Computed values

We ran HSE06 hybrid DFT on Zn3MgSe2Te2 (P3m1, no. 156) (pressure: 4 GPa) and found that its computed band gap is 1.86 eV. We ran PBEsol+SOC on intermetallic BaSr5Mg2Ag4 (I4/mmm, no. 139) and found that its computed band gap is 0.00 eV. We ran r2SCAN+SOC on the cesium vanadium telluride CsVTe3 (C2221, no. 20) and found that its computed band gap is 0.00 eV. We ran r2SCANh on rhombohedral NbKO3 (+1% biaxial strain parallel to (0001)) and found that its computed band gap is 3.59 eV. When the aluminum indium tungsten oxide AlInWO6 (P312, no. 149) (+1% biaxial strain parallel to (10-10)) is calculated with PBE0, the computed band gap is 4.40 eV. We ran LAK on Sn5Ge4Si3 (P3m1, no. 156) and found that its computed band gap is 0.00 eV. When the osmium aluminum chloride OsAlCl6 (R-3m, no. 166) is calculated with DFT (PBEsol) (remark: not the ground state), the computed band gap is 0.00 eV. When c-BN (-1% biaxial strain parallel to (111)) is calculated with DD-RSH-CAM, the computed band gap is 6.69 eV. When unstrained BN (cubic, F-43m) is measured, the band gap is 6.0 eV. We ran HSE06 hybrid DFT on intermetallic TaTiW6 (P4/mmm, no. 123) and found that its computed band gap is 0.00 eV. When intermetallic LaYCu2 (Amm2, no. 38) is calculated with HSE06 hybrid DFT, the computed band gap is 0.00 eV. We ran HSE06 hybrid DFT on intermetallic Ta3NbW2Ru2 (Pmm2, no. 25) and found that its computed band gap is 0.00 eV. We ran GLLB-SC on cubic perovskite ZrBaS3 and found that its computed band gap is 1.56 eV. In experiments on ZrBaS3 (distorted perovskite, Pnma), the band gap is 1.85 eV (ceramic, optical measurement).